Computed values

[PBE+D3(BJ)] monoclinic Bi2Sb4Se2Te7 in Cm, No. 8, 2D sheet, 1-layer-thick film (remark: doubtful): E_vac − E_VBM = 5.08 eV
[WC] α-LiGaO2 in R-3m, (11-20) surface, 7.3 Å film: calculated band gap E_g = 2.47 eV [measured: bulk LiGaO2 (Pna21): band gap 5.2 eV]
[MACE-MPA-0 (machine-learned potential)] orthorhombic TiTa2NbAl12 in Pmmm, No. 47, neutral Al-on-Ta antisite defect (Al_Ta), 32 atoms per supercell, pure elements as reference: formation enthalpy = 2.07 eV
[r²SCAN] orthorhombic WTiS4 in Imma, No. 74: enthalpy of formation = -1.03 eV/atom
[GGA-PBE] chalcostibite copper antimony disulfide in Pnma, No. 62, (0 1 0) face, 3.8 Å thick film: EA = 4.14 eV [measured: CuSbS2 (Pnma): electron affinity 3.43 eV (XPS)]
[r²SCAN+rVV10] orthorhombic Al2GaAs3 in Cmc2_1, No. 36: bulk modulus = 77 GPa
[GGA-PBEsol] lacunar spinel Mo4GaSe8, (0 0 1) face, 10.1 Å thick film: E_vac − E_F = 4.92 eV
[r²SCAN] clinopyroxene MgGeO3 in C2/c (remark: doubtful: it includes the strain energy of another functional's geometry): enthalpy of formation = -2.37 eV/atom [measured: MgGeO3 (phase not stated): formation enthalpy -2.5046 eV/atom (298 K)]
[GGA-PBEsol] AlB3P2As2 in R3m, (11-20) surface, 8.5 Å film: E_vac − E_VBM = 5.12 eV
[LDA] PdAsP in Cc: bulk modulus = 112 GPa
[GGA-PBEsol] tetragonal lithium iron arsenide in P4/nmm, No. 129, (1 0 0) face, 5.6 Å thick film (remark: doubtful): E_vac − E_F = 4.17 eV
[PW91] InGaTe2 in R-3m, neutral In vacancy, 28-atom cell (remark: doubtful): electronic density of states near the Fermi level (within about 0.4 eV) = 0.330 states/eV per atom
[RPBE+D3] InTe in R3m: V/N = 36.6 Å³ per atom [measured: InTe (Fm-3m): volume 29.22 Å³/atom (diffraction)]
[PET-MAD-S 1.6+D3(BJ) (machine-learned potential)] rhombohedral ordered GaP0.4As0.6 in R3m, No. 160, S at the P position (S_P) (site 2 of 2), site fraction 1/8: energy of substitution = -0.14 eV
[GGA-PBEsol] monoclinic ordered InP0.5As0.5 in Cm, No. 8: In–neighbour distance averaged over the 4 closest atoms = 2.591 Å
[PET-OMat-S+D3(BJ) (machine-learned potential)] cubic ordered Al0.75In0.25N in P-43m, No. 215, neutral native N interstitial (N_i), 32 atoms per supercell, pure elements as reference: formation enthalpy = 3.66 eV